Formula & Space group & Functional & Result & observed \\
\hline
molybdenum digermanide (MoGe$_2$) & P6$_2$22 & DFT (PBEsol) & volume 14.8 Å^3/atom & MoGe2 (Pnma): volume = 15.65 Å³/atom (diffraction) \\
RuAg$_2$Br$_6$ & R$\bar{3}$ & r2SCAN+rVV10 & G 9 GPa; Young's modulus (Y) 23 GPa & - \\